PET-MAD-S 1.6 (machine-learned potential) run on Hf₅Ga₃ in P6₃/mcm, (0001) in-plane biaxial strain of +1.2% finished: volume per atom = 19.9 Å3/atom; vs lab value: unstrained Hf5Ga3 (P63/mcm): volume 19.48 Å³/atom (diffraction)
r2SCAN run on ordered Cd₀.₇₅Zn₀.₂₅Se in P2₁ finished: volume per atom = 27.2 Å3/atom
PBEsol run on wurtzite CdSe in P6₃mc, +1.5% equibiaxial strain in (0001), other strain components zero finished: E(ε) − E(0) = 4.117 meV per atom, average in-plane normal stress (+ tensile, − compressive) = 1.679 GPa
PBEsol+D3(BJ) run on Sb₂SSeI₂ in Pmn2₁, -3% equibiaxial strain in (001), other strain components zero finished: CBM effective mass = 0.25 mₑ